First-principles data

Within PET-OMat-S (machine-learned potential), zirconium at the hafnium position in trigonal HfMoCN (P3m1, no. 156) (1/9 substitution) is found to have a substitution energy of 0.15 eV.
A (110)-oriented surface of B1 hafnium nitride (thickness t = 11.3 Å) was studied in rVV10 (remark: doubtful: it includes the strain energy of another functional's geometry), where its surface energy per unit area equals 2.84 J/m^2.
cubic NaBaSrO6Cl (F-43m, no. 216) was studied in PBE, where its E_f equals -1.21 eV/atom.
A (100)-oriented surface of tetragonal La2Rh2Cd (P4/mbm, no. 127) (thickness t = 11.4 Å) was studied in PBEsol, where its surface energy per unit area equals 1.09 J/m^2.
orthorhombic BaSr4O5 (Immm, no. 71) was studied in rigid-ion Morse (force field), where its atomic volume equals 17.8 Å^3/atom.
Within PBE, orthorhombic MgZn2O3 (Cmc21, no. 36) is found to have an E_f of -1.83 eV/atom.
Within PBE, the (10-10) surface of HfRhGa (P-62m) (6.3 Å film) is found to have an electron work function of 4.09 eV.
A 2D sheet of trigonal Ga2SeS (P3m1, no. 156) (1L nanosheet) was studied in r²SCAN (remark: doubtful), where its E_vac − E_CBM equals 3.75 eV.
Within PBE+D3(BJ), hexagonal diamond Sn (P63/mmc) is found to have a N(E) within ~0.2 eV of EF of 0.044 states/eV per atom.
Within LDA, Ge substituting for Ga in GaAlN2 (P3m1) (1 in 9) is found to have a lattice parameter along the a axis of 3.135 Å, a length of lattice vector c of 5.082 Å, an average bond length at the dopant site (4 nearest neighbors) of 1.901 Å and a relative variation of the volume per atom of 1.107 %.
Within LDA, a (100)-oriented surface of monoclinic Pb5Se3Te2 (C2/m, no. 12) (thickness t = 19.1 Å) (remark: doubtful: it includes the strain energy of another functional's geometry) is found to have a surface energy per unit area of 0.50 J/m^2.
The (100) surface of CaPd2As2 (I4/mmm) (4.3 Å film) was studied in PET-MAD-S 1.6 (machine-learned potential), where its surface energy per unit area equals 0.76 J/m^2.
Within LDA, YBr (P-3m1) (remark: doubtful: it includes the strain energy of another functional's geometry) is found to have an E_f of -1.43 eV/atom.
Within WC, a neutral missing fluorine atom in trigonal lithium hexafluoroferrate (Li3FeF6) (P-31m, no. 162) (pure-element reservoirs, 30-atom supercell) (remark: doubtful: it includes the strain energy of another functional's geometry) is found to have a defect formation enthalpy ΔHf of 3.56 eV.
hexagonal FeRhSi (P-62m, no. 189) was studied in SevenNet-l3i5 (machine-learned potential), where its E_f equals -0.51 eV/atom.
Within vdW-DF-cx, trigonal NbWS2Se2 (P3m1, no. 156) (remark: doubtful) is found to have a N(E) within ~0.4 eV of EF of 0.389 states/eV per atom.
A (100)-oriented surface of tetragonal FeCoPd (I4mm, no. 107) (thickness t = 5.6 Å) was studied in PBE, where its electron work function equals 4.56 eV.
Within PBE, a (0001)-oriented surface of 4H-silver (thickness t = 16.3 Å) (remark: doubtful: it includes the strain energy of another functional's geometry) is found to have a surface energy per unit area of 0.71 J/m^2. Measurements on Ag (Fm-3m) find a mean surface energy of 1.14 J/m².
trigonal B6N3AsP2 (P31m, no. 157) was studied in PBE (remark: doubtful), where its electron effective mass m* equals 0.49 mₑ.
Within PBE+D3(BJ), orthorhombic cerium tritelluride (CeTe3) (Cmcm, no. 63) is found to have an atomic volume of 29.8 Å^3/atom. In the lab, CeTe3 (Ama2) shows a volume of 31.13 Å³/atom (diffraction).
A (110) film of YScN2 (about 10 Å thick ({100} on the underlying cubic axes)) was studied in LDA, where its ionization energy equals 3.51 eV.
Within MACE-MPA-0 (machine-learned potential), orthorhombic PdNiGe (Pmn21, no. 31) is found to have a lowest zone-centre optic mode frequency (negative when imaginary) of 62.59 cm⁻¹.
Within PBE+D3, monoclinic GaAl (Pm, no. 6) is found to have a N(E) within ~0.4 eV of EF of 0.361 states/eV per atom.
Within revPBE, strontium at the potassium position in rhombohedral KPd2O3 (R-3m, no. 166) (1/8 substitution) (remark: doubtful: a missing or small moment may come from starting with too little spin, or none) is found to have a calculated largest Eg near the Fermi energy of 0.209 eV and a calculated E_gap (HOMO-LUMO) of 0.000 eV.